Simulation summary

We ran HSE on IrAsTe in P2₁3 and found that its calculated smallest direct gap is 2.031 eV. We ran rSCAN on B₅Al₃P₅As₃ in P3m1 (remark: doubtful: the gap is so narrow that the bands may be crossed or inverted) and found that its calculated smallest direct gap is 0.425 eV. When Mg₂CuGaSe₄ in I-42m (+0.8% uniaxial strain parallel to [110]) is calculated with GGA-PBEsol, the calculated smallest direct gap is 0.917 eV. We ran HSE on MgTe in R3m (P = 1.5 GPa) and found that its calculated smallest direct gap is 3.465 eV. Measurements on MgTe (F-43m) at ambient pressure find a band gap of 3.5 eV (quoted in the Experimental column of Table 1). When Mg2ZnO3 in I4/mmm (+2.4% uniaxial strain along [110]) is calculated with PBE0, the calculated smallest direct gap is 5.768 eV. When Ge₈SSe₆Te in Cmmm is calculated with HISS+SOC, the calculated smallest direct gap is 0.295 eV. When La₂Zn₂AsSbO₂ in P4mm (ε_biax = +2.4% in the (001) plane, all other strains zero) is calculated with GAM, the calculated smallest direct gap is 0.248 eV. We ran mBJ on LiScNiSi in F-43m ((001) biaxial strain, ε = +1.2%) and found that its calculated smallest direct gap is 1.001 eV. When Li2MgCdSb2 in P-4m2 is calculated with revTPSS, the calculated smallest direct gap is 1.103 eV. We ran r2SCAN50 on B₅N₂P₂As in I-4m2 (-2% uniaxial strain parallel to [001]) and found that its calculated smallest direct gap is 3.409 eV. When Hf2SnS2Se4 in P3m1 (-1.5% biaxial strain in the (0001) plane) is calculated with HSE06+D3(BJ), the calculated smallest direct gap is 1.850 eV, the energy relative to the unstrained cell is 5.607 meV/atom and the mean in-plane stress, positive in tension is -2.597 GPa. When B5N3PAs in Imm2 (+1.5% shear strain between [001] and [100]) is calculated with BLYP, the calculated smallest direct gap is 0.651 eV.